Task: estimate the hybrid DFT (HSE06) result for PdSe₂I₆ (space group No. 2).
Answer: calculated Eg^dir 1.73 eV

Q: What does PBE force theorem, mean field give for MnFeIr₄ (space group No. 123) (transition: Néel)?
A: The MFA Néel temperature from force-theorem Jij is 1118 K.

Task: estimate the r2SCAN+D4 result for Bi₃(C₂O₄)₂Cl₅ (space group No. 1).
Answer: calculated Eg^dir 3.07 eV

Q: What does DFT (r2SCAN) give for Co₃OF₅ (space group No. 8)?
A: The magnetic moment is 0.22 Bohr magnetons per atom.

Q: What does r2SCAN+U give for Ba3FeOsO7 (space group I4mm)?
A: The magnetic moment is 0.00 Bohr magnetons per atom.

Q: What does DFT (r2SCAN) give for BaBeSi₂O₆ (space group No. 14)?
A: The V/N is 12.9 Å^3/atom.

Experiment gives Ag2S (α, acanthite, P21/c) a band gap of 0.9 eV (300 K, direct).
Task: estimate the r2SCANh result for Ag₂S (space group No. 63).
Answer: calculated band gap Eg 2.17 eV

In the lab, FeVO3 (phase not stated) shows a saturation moment per atom of 0.03 μB (4.2 K, at 11 kG, weak net moment, vibrating coil magnetometer).
Q: What does DFT (r2SCAN) give for FeVO₃ (space group No. 62)?
A: The magnetic moment is 0.00 Bohr magnetons per atom.

Task: estimate the a test of r2SCAN+U+rVV10's magnetic order (no splitting calculated) result for Rb₂MnCl₅ (space group No. 123).
Answer: average altermagnetic spin splitting (HSE06) 0.000 eV

Task: estimate the DFT (r2SCAN) result for VRu₂Rh (space group No. 63).
Answer: E_f -0.25 eV per atom

When CoO(OH) (P63/mmc) is measured, the volume is 7.77 Å³/atom (diffraction).
Q: What does DFT (r2SCAN) give for CoO(OH) (space group No. 43)?
A: The V/N is 6.8 Å^3/atom.

Task: estimate the r2SCAN0 result for BaClF (space group F-43m).
Answer: E_f -3.45 eV per atom